{"formula": "HfAg", "sg": "P4/nmm, No. 129", "xc": "rMS-RPBEl", "reflectance at 589 nm [%]": 55.80, "refractive index at 589 nm": 3.768, "extinction coefficient at 589 nm": 3.371, "refractive index at 193 nm": 1.790, "extinction coefficient at 193 nm": 1.865}
{"formula": "HfVS4", "sg": "C2/m", "xc": "rev-vdW-DF2", "magnetic moment [μB per atom]": 0.17}
{"formula": "SnGeBi4Te8", "sg": "Cm, No. 8", "xc": "r2SCAN+D3(BJ)", "lattice constant a [Å]": 28.55, "lattice constant b [Å]": 4.359, "lattice constant c [Å]": 7.557, "density [g/cm³]": 7.262, "mean distance to the nearest neighbour [Å]": 3.022, "β of the conventional cell [°]": 95.10}
{"formula": "Ru2PtCu4Al3", "sg": "P3m1, No. 156", "xc": "PBEsol", "density of states within about 0.2 eV of the Fermi level [states/eV per atom]": 0.750}
{"formula": "Zr4SSe6Te", "sg": "Cm, No. 8", "xc": "r2SCAN+D3(BJ)", "formation energy [eV per atom]": -1.38}
{"formula": "CaAl2S4", "sg": "I422", "case": "-0.8% uniaxial strain along [100]", "xc": "evGW0@r2SCAN", "calculated band gap [eV]": 5.34, "measured": "unstrained CaAl2S4 (Fddd): band gap = 4.63 eV (single crystal, 300 K, optical energy gap)"}
{"formula": "Ca2CrO4", "sg": "I4/mmm, No. 139", "case": "spins antiparallel between neighbouring (110) planes", "xc": "PBEsol", "density of states within about 0.4 eV of the Fermi level [states/eV per atom]": 0.501, "largest spin moment on one atom [μB]": 1.558, "energy relative to the ferromagnetic start [meV per Cr atom]": 61.64}
{"formula": "ScNbBi", "sg": "I4/mmm, No. 139", "xc": "PET-OMAD-S (machine-learned potential)", "lowest optical phonon at the zone centre (negative if imaginary) [cm⁻¹]": 70.73}
{"formula": "Fe2PtNi9", "sg": "Cmmm, No. 65", "xc": "EAM (force field)", "remark": "without LO-TO splitting", "highest zone-center phonon [cm⁻¹]": 312}
{"formula": "C6H4BCl3N2Te", "sg": "C2/m, No. 12", "xc": "r2SCAN+D3(BJ)", "electron effective mass [electron masses]": 2.02}
{"formula": "Mg2Ti2Ir2InAl", "sg": "P-4m2, No. 115", "case": "+1% biaxial (001) strain at constant perpendicular cell length", "xc": "WC", "remark": "doubtful", "electron effective mass [electron masses]": 1.71}
{"formula": "Nb6MoRu", "sg": "Cmmm, No. 65", "xc": "r2SCAN", "calculated band gap [eV]": 0.00}
{"formula": "RuCo2Ni2Si10", "sg": "R3m", "xc": "r2SCAN", "lattice constant a [Å]": 3.777, "lattice constant c [Å]": 47.66, "density [g/cm³]": 5.221, "mean distance to the nearest neighbour [Å]": 2.302, "shortest distance from Ru to its first shell of neighbours [Å]": 2.391, "longest distance from Ru to its first shell of neighbours [Å]": 2.532}
{"formula": "CoPd", "sg": "R-3m", "case": "at 9 GPa", "xc": "r2SCAN", "volume [Å³ per atom]": 12.6}
{"formula": "NiCu4In3", "sg": "P3m1, No. 156", "xc": "MACE-MPA-0 (machine-learned potential)", "remark": "doubtful: it relaxed to a cell whose proportions differ from the given one's by over 8%", "formation energy [eV per atom]": 0.28}
{"formula": "TaRuCu3Pt", "sg": "Cc", "xc": "PET-MAD-S 1.6 (machine-learned potential)", "formation energy [eV per atom]": -0.11}